Simulation summary

With r²SCAN, we obtain for NbIr (space group P4/mmm) an isotropic shear modulus of 109 GPa, a polycrystalline elastic modulus E of 290 GPa, a ν (polycrystalline) of 0.325, a single-crystal elastic constant C11 of 452 GPa, a single-crystal elastic constant C12 of 153 GPa and a single-crystal elastic constant C13 of 202 GPa. Experimentally, it has a Young's modulus of 268 GPa (L1_0). With rev-vdW-DF2, we obtain for rutile SnO2 (space group P42/mnm) an isotropic shear modulus of 86.1 GPa, a polycrystalline elastic modulus E of 223 GPa, a ν (polycrystalline) of 0.296, a single-crystal elastic constant C11 of 221 GPa, a single-crystal elastic constant C12 of 156 GPa and a single-crystal elastic constant C13 of 134 GPa. Measurements on SnO2 (P42/mnm) find a shear modulus of 101.8 GPa (single crystal, average of measured elastic constants), a Young's modulus of 263 GPa (298 K), a Poisson's ratio of 0.294 (rutile, 298 K, Hill average from single-crystal constants, ultrasonic pulse), a C11 of 261.7 GPa (single crystal), a C12 of 177.2 GPa (single crystal) and a C13 of 155.5 GPa (cassiterite (rutile structure), 298 K). Calculations on Os4CeP12 (space group Im-3, #204) with PBE yield an isotropic shear modulus of 120 GPa, a polycrystalline elastic modulus E of 293 GPa, a ν (polycrystalline) of 0.223, a single-crystal elastic constant C11 of 340 GPa, a single-crystal elastic constant C12 of 93.7 GPa and a single-crystal elastic constant C13 of 93.7 GPa. Calculations on KF (space group Fm-3m) with optB88-vdW yield an isotropic shear modulus of 18.7 GPa, a polycrystalline elastic modulus E of 47.7 GPa, a ν (polycrystalline) of 0.274, a single-crystal elastic constant C11 of 79.6 GPa, a single-crystal elastic constant C12 of 13.1 GPa and a single-crystal elastic constant C13 of 13.1 GPa. Experiment gives it a shear modulus of 16.7 GPa (isotropic average of measured elastic constants), a Young's modulus of 41 GPa, a Poisson's ratio of 0.274 (298 K), a C11 of 65.8 GPa (rock salt, single crystal) and a C12 of 14.6 GPa (NaCl type, single crystal, 298 K). Calculations on rhombohedral Sb2Te3 (space group R-3m) with OFR2 yield an isotropic shear modulus of 14.9 GPa, a polycrystalline elastic modulus E of 36.3 GPa, a ν (polycrystalline) of 0.221, a single-crystal elastic constant C11 of 68.3 GPa, a single-crystal elastic constant C12 of 18.1 GPa and a single-crystal elastic constant C13 of 11.6 GPa. When it is measured, the shear modulus is 18 GPa (polycrystal, 300 K, resonant ultrasound) and the Young's modulus is 45 GPa (polycrystal, 300 K, resonant ultrasound). Calculations on matlockite-type strontium fluoride chloride (space group P4/nmm, #129) with BLYP yield an isotropic shear modulus of 20.4 GPa, a polycrystalline elastic modulus E of 52.8 GPa, a ν (polycrystalline) of 0.297, a single-crystal elastic constant C11 of 77.2 GPa, a single-crystal elastic constant C12 of 23.3 GPa and a single-crystal elastic constant C13 of 34.0 GPa. Measurements on it find a C11 of 93.8 GPa (ultrasonic and Brillouin scattering) and a C12 of 29.6 GPa (ultrasonic and Brillouin scattering). With optB86b-vdW, we obtain for Pb5Ge3O11 (space group P3) an isotropic shear modulus of 22.6 GPa, a polycrystalline elastic modulus E of 56.8 GPa, a ν (polycrystalline) of 0.258, a single-crystal elastic constant C11 of 67.0 GPa, a single-crystal elastic constant C12 of 24.9 GPa and a single-crystal elastic constant C13 of 19.4 GPa. In experiments on Pb5Ge3O11 (P3), the shear modulus is 23.82 GPa (trigonal, single crystal, 298 K, Hill average of single-crystal constants, adiabatic, ultrasonic pulse), the Poisson's ratio is 0.248 (trigonal, single crystal, 298 K, Hill average of single-crystal constants, adiabatic, resonance), the C11 is 67.8 GPa (298 K, ultrasonic pulse superposition), the C12 is 25.2 GPa (298 K, ultrasonic pulse superposition) and the C13 is 17.9 GPa (298 K, ultrasonic pulse superposition). Calculations on NaBH4 (space group P42/nmc) with optB86b-vdW yield an isotropic shear modulus of 11.9 GPa, a polycrystalline elastic modulus E of 30.2 GPa and a ν (polycrystalline) of 0.266. Calculations on rocksalt strontia with B3LYP yield an isotropic shear modulus of 57.6 GPa, a polycrystalline elastic modulus E of 142 GPa, a ν (polycrystalline) of 0.232, a single-crystal elastic constant C11 of 164 GPa, a single-crystal elastic constant C12 of 50.3 GPa and a single-crystal elastic constant C13 of 50.3 GPa. In the lab, it shows a shear modulus of 58.7 GPa, a Young's modulus of 146.9 GPa (240 K, Hill average of single-crystal elastic constants), a Poisson's ratio of 0.21 (cubic, polycrystal, 293 K), a C11 of 173 GPa (NaCl type, single crystal, 298 K, adiabatic) and a C12 of 45 GPa (NaCl type, single crystal, 298 K, adiabatic). With SCAN, we obtain for ZrB12 (space group Fm-3m) an isotropic shear modulus of 222 GPa, a polycrystalline elastic modulus E of 511 GPa, a ν (polycrystalline) of 0.150, a single-crystal elastic constant C11 of 466 GPa, a single-crystal elastic constant C12 of 132 GPa and a single-crystal elastic constant C13 of 132 GPa. When it is measured, the C11 is 443 GPa (low-temperature measurement) and the C12 is 129 GPa (low-temperature measurement). With optB86b-vdW, we obtain for rock-salt TiN (space group Fm-3m) an isotropic shear modulus of 196 GPa, a polycrystalline elastic modulus E of 481 GPa, a ν (polycrystalline) of 0.225, a single-crystal elastic constant C11 of 626 GPa, a single-crystal elastic constant C12 of 125 GPa and a single-crystal elastic constant C13 of 125 GPa. Experiment gives it a shear modulus of 192 GPa (cubic), a Young's modulus of 440 GPa, a Poisson's ratio of 0.25, a C11 of 625 GPa (cubic) and a C12 of 165 GPa (cubic). With B3LYP, we obtain for rocksalt chromium mononitride an isotropic shear modulus of 195 GPa, a polycrystalline elastic modulus E of 467 GPa, a ν (polycrystalline) of 0.197, a single-crystal elastic constant C11 of 568 GPa, a single-crystal elastic constant C12 of 101 GPa and a single-crystal elastic constant C13 of 101 GPa. Experiment gives CrN (Fm-3m) a Young's modulus of 400 GPa (B1-NaCl). Experiment gives CrN (Fm-3m) a Poisson's ratio of 0.22 (film) and a C11 of 540 GPa (film, X-ray diffraction strain analysis of a polycrystalline coating).